At the r²SCAN+rVV10 level, Cs2TiBr6 in Fm-3m shows a mean atomic volume of 33.3 Å³ per atom.

According to r²SCAN+U, V$_9$O$_{10}$ in No. 2 has a mean atomic volume of 10.3 Å³ per atom.

According to r2SCAN, BaMo$_3$O$_3$N$_2$ in No. 53 has a mean atomic volume of 12.4 Å³ per atom.

At the r2SCAN level, HfMn$_5$Ni in No. 107 shows a mean atomic volume of 14.8 Å³ per atom.

According to r2SCAN, Ag$_4$TiTa$_3$O$_{12}$ in No. 148 has a mean atomic volume of 11.8 Å³ per atom.

At the PBE level, GaCr$_3$O$_6$ in No. 146 shows a mean atomic volume of 9.9 Å³ per atom.

According to r2SCAN, Ca$_2$UOs$_2$ in No. 127 has a mean atomic volume of 22.7 Å³ per atom.

At the r2SCAN level, HfCuAl in No. 63 shows a mean atomic volume of 15.8 Å³ per atom.

At the r²SCAN+rVV10 level, Nb$_9$Se in No. 63 shows a mean atomic volume of 17.8 Å³ per atom.

At the r2SCAN level, TlPaF6 in Fm-3m shows a mean atomic volume of 29.3 Å³ per atom.

When TlTaS3 (Pnma) is measured, the volume is 22.97 Å³/atom (diffraction). At the r²SCAN+rVV10 level, TlTaS$_3$ in No. 62 shows a mean atomic volume of 25.7 Å³ per atom.

At the r2SCAN level, MnFe$_3$N$_4$ in No. 156 shows a mean atomic volume of 11.0 Å³ per atom.

In the lab, CuI (F-43m) shows a volume of 27.74 Å³/atom (diffraction). At the r2SCAN level, CuI in P-3m1 shows a mean atomic volume of 27.7 Å³ per atom.

According to PBEsol, CaNiSn in No. 129 has a mean atomic volume of 21.8 Å³ per atom.

Experimentally, K2VF5·H2O (C2/c) has a volume of 13.87 Å³/atom (293 K, diffraction). According to r²SCAN+U, K$_2$VF$_5$·H$_2$O in No. 15 has a mean atomic volume of 13.6 Å³ per atom.

According to r2SCAN, KCu$_4$S$_3$ in No. 123 has a mean atomic volume of 17.3 Å³ per atom.

At the r2SCAN level, LiPmO2 in P4/mmm shows a mean atomic volume of 11.9 Å³ per atom.

At the r2SCAN level, ordered Zr$_{0.5}$Ti$_{0.5}$Al in No. 123 shows a mean atomic volume of 17.8 Å³ per atom.

Experimentally, LiGe (I41/a) has a volume of 17.23 Å³/atom (293 K, diffraction). At the PBE level, LiGe in No. 88 shows a mean atomic volume of 17.5 Å³ per atom.

According to r²SCAN+U, Ag$_3$Cr$_2$F$_{12}$ in No. 147 has a mean atomic volume of 20.4 Å³ per atom.

Experiment gives LaScO3 (Pnma) a volume of 13.31 Å³/atom (diffraction). At the r²SCANh level, orthorhombic lanthanum scandate shows a mean atomic volume of 13.3 Å³ per atom.

As measured, Sr4Fe4O11 (Cmmm) has a volume of 12.17 Å³/atom (diffraction). At the r2SCAN level, Sr$_4$Fe$_4$O$_{11}$ in No. 123 shows a mean atomic volume of 11.9 Å³ per atom.

Experimentally, Tl4HfS4 (P-1) has a volume of 26.25 Å³/atom (296 K, diffraction). According to PBE, Tl$_4$HfS$_4$ in No. 88 has a mean atomic volume of 33.8 Å³ per atom.

Experiment gives Sr2MnWO6 (P21/c) a volume of 12.92 Å³/atom (diffraction). According to PBE, Sr₂MnWO₆ in P2₁/c has a mean atomic volume of 13.1 Å³ per atom.

At the r2SCAN level, KNaSiO$_3$ in No. 157 shows a mean atomic volume of 15.1 Å³ per atom.

Experiment gives Ag2NiO2 (R-3m) a volume of 11.82 Å³/atom (diffraction). According to r2SCAN, Ag$_2$NiO$_2$ in No. 164 has a mean atomic volume of 12.5 Å³ per atom.

According to r2SCAN, WNiIr$_2$ in No. 63 has a mean atomic volume of 13.7 Å³ per atom.

According to r2SCAN, Si$_7$B$_6$O$_{23}$ in No. 46 has a mean atomic volume of 23.9 Å³ per atom.

At the r²SCAN+rVV10 level, Eu$_3$SnI$_8$ in No. 1 shows a mean atomic volume of 39.9 Å³ per atom.

At the r2SCAN level, CaMoF$_3$ in No. 221 shows a mean atomic volume of 16.9 Å³ per atom.

At the r2SCAN level, TiTaB$_4$ in No. 63 shows a mean atomic volume of 8.8 Å³ per atom.

According to r²SCAN+rVV10, KLiBeF4 in P63 has a mean atomic volume of 13.1 Å³ per atom.